Calculated properties

Hf substituting for Ti (site 1 of 2) in ZrTi2NbN4 (P4mm) (1 in 8) was studied in HSE12s, where its DOS within ~0.4 eV of E$_{F}$ equals 0.338 states/eV per atom. Within SevenNet-l3i5 (machine-learned potential), hexagonal Laves phase V$_{2}$Zr is found to have an atomic volume of 17 A^3/atom. Measurements on V2Zr (Fd-3m) find a volume of 17.09 Å³/atom (diffraction). The (100) surface of AgZnVO4 (I-4) (12.6 Å film) was studied in HSE06, where its E$_{surf}$ equals 0.4 J/m². A neutral Pd-on-Y antisite in Y2Pd2Ga3 (C2/m) (28-atom cell) was studied in vdW-DF-C09, where its DOS within ~0.4 eV of E$_{F}$ equals 0.528 states/eV per atom. Within r2SCAN, Cl on the N site (Cl$_{\mathrm{N}}$) in hexagonal SnTi$_{4}$SiN$_{2}$ (P$\bar{6}$m2) (site fraction 1/8) (remark: doubtful) is found to have an energy of substitution of 4.1 eV. Within PBEsol, In on the Pb site (In$_{\mathrm{Pb}}$) in orthorhombic PbRb$_{2}$O$_{3}$ (Pnma) (site fraction 1/4) (remark: doubtful: the moment doesn't fit the electron count, so bands are partly filled on this k-mesh) is found to have a total magnetization of the cell of 0.849 μ_B and a maximum local spin moment of 0.424 μ_B. Within rev-vdW-DF2, Cd on the Al site (Cd$_{\mathrm{Al}}$) (site 2 of 4) in trigonal ordered AlTe$_{0.5}$Se$_{0.5}$ (P3m1) (site fraction 1/16) (remark: doubtful) is found to have an energy of substitution of 0.8 eV. Within r2SCAN, the (10$\bar{1}$0) facet of trigonal Nb$_{2}$HfC$_{3}$ (P$\bar{3}$m1) (11.0 Å thick) is found to have a DOS within ~0.2 eV of E$_{F}$ of 0.255 states/eV per atom. Within HSE06, Sn on the Sb site (Sn$_{\mathrm{Sb}}$) (site 3 of 3) in orthorhombic Ga$_{7}$AsSb$_{6}$ (Imm2) (site fraction 1/12) is found to have an energy of substitution of 1.0 eV. Within PBE0, triclinic CuLiMgSiSTe$_{3}$ (P1) is found to have an atomic volume of 26 A^3/atom. monoclinic TiIn$_{2}$F$_{6}$ (C2/m) was studied in HSE06, where its calculated smallest valence-to-conduction band gap at the same k-point equals 2.471 eV. Within MS1, Pb on the Al site (Pb$_{\mathrm{Al}}$) in tetragonal AlFe$_{2}$Ta (P4/mmm) (site fraction 1/8) (remark: doubtful: it includes the strain energy of another functional's geometry) is found to have an energy of substitution of 3.7 eV.